DFT results

Sr2MgCd3 in Cm, on the lattice of Sr2MgAl3; PBEsol; elastic Debye temperature: 185.0 K
FeIr2 in #164, spiral order, spins rotating in 120° steps; PBEsol; largest spin moment on one atom: 2.170 μB; density of states within about 0.4 eV of the Fermi level: 1.073 states/eV per atom
C2F6Hg2O6S2 in #2, pressurized to 3 GPa; r²SCAN+D3(BJ) (remark: without LO-TO splitting); top optical phonon: 1267 cm⁻¹
CrV2NbN4 in #12; OFR2; net moment: 0.34 μB per atom
W2Ru5Co in Amm2; PBEsol (remark: without LO-TO splitting); top optical phonon: 262 cm⁻¹
FeGaO3 in #194, FM configuration; HSE06; largest spin moment on one atom: 4.257 μB [measured: FeGaO3 (Pna21): ordered moment = 4.5 μB (for Fe, Fe2 site)]
LiNbO3-type MgTiO3 in #161, -2% isotropic strain within the (0001) plane; DD-RSH-CAM; computed band gap: 6.68 eV [measured: unstrained MgTiO3 (R-3): band gap = 3.7 eV (298 K)]
α-quartz SiO2 in #154; rev-vdW-DF2; volume: 12.4 Å³ per atom [measured: volume = 12.58 Å³/atom (298 K, diffraction)]
Cr2Pd3Pt3 in #69, AFM, alternating (001) planes; PBEsol (remark: doubtful); energy relative to the ferromagnetic start: 123.8 meV per Cr atom
Be2AlGaSi2N6 in #1; r2SCAN; volume: 9.2 Å³ per atom
C6Cl2Sb2S4 in #14; rVV10; density of states within about 0.4 eV of the Fermi level: 0.085 states/eV per atom
TiFePtNi in P4mm, on the lattice of MnFePtNi; rSCAN; net moment: 0.68 μB per atom
Cd2HfTiO6 in #146; HSE06; lattice constant a: 5.375 Å; lattice constant c: 14.97 Å; density: 7.276 g/cm³; mean distance to the nearest neighbour: 2.015 Å; shortest distance from Hf to its first shell of neighbours: 2.017 Å; longest distance from Hf to its first shell of neighbours: 2.140 Å
AgCo5Al6 in #65; SevenNet-l3i5 (machine-learned potential); volume: 12.4 Å³ per atom
RhTi4Al5 in #123; HSE06; energy of formation: -0.61 eV per atom
Fe2Pt in C2/m; LDA; largest spin moment on one atom: 2.596 μB
Rb2K2CdBi2 in #166; HSE06; computed band gap: 0.82 eV
W2Se3I2Br2 in #1; TASK; density of states within about 0.4 eV of the Fermi level: 0.429 states/eV per atom
CdPb3SSe3 in #44, Imm2 atomic arrangement with 50% mixed pairs; LDA (remark: doubtful: the gap is so narrow that the bands may be inverted); mean electron mass: 0.25 electron masses
Na2TlPS4 in #121; MS2; energy of formation: -0.79 eV per atom
AgCd2AlSe4 in P1; r2SCAN; volume: 26.8 Å³ per atom
Mg3Zn2Te5 in #8; PBEsol; hole mass (harmonic mean over directions): 0.306 m_e
Li2CdGeS3Se in #8; PET-OMat-S (machine-learned potential); volume: 22.5 Å³ per atom
UCo2In in #225; r2SCAN (remark: doubtful); energy of formation: 0.02 eV per atom